DFT results

[DFT (r2SCAN)] Mo2Nb3Ru (space group P-3m1, trigonal): net moment = 0.00 μB/atom
[hybrid DFT (HSE06)] Ge3Mg2O8 (space group P6_3mc, hexagonal): calculated band gap = 4.76 eV
[DFT (r2SCAN)] Ba2Cd6Sn3 (space group P-62m, hexagonal): shear modulus = 25 GPa, Young's modulus = 63 GPa
[a thermal average over PBEsol's bands (fitted to HSE06's, with spin-orbit coupling)] Cu2O2Sr (space group I4_1/amd, tetragonal), carriers: both: electrons' conductivity mass on HSE06's bands = 0.372 mₑ
[isotropic Eliashberg theory in r2SCAN] Al12Si (space group Im-3, cubic): superconducting temperature by isotropic Eliashberg theory in r2SCAN, with any correction for spin-orbit coupling = 1.9 K
[r2SCAN+U] F6MnRe (space group R-3, rhombohedral): net moment = 0.25 μB/atom
[DFT (r2SCAN)] 3R-CuLaO2: electronic permittivity by r2SCAN = 4.59
[r2SCAN+rVV10] KS2Sb (space group C2/c, monoclinic): calculated band gap = 1.70 eV; vs expt.: band gap = 1.67 eV (polycrystal, 300 K, database entry flagged as not calculated)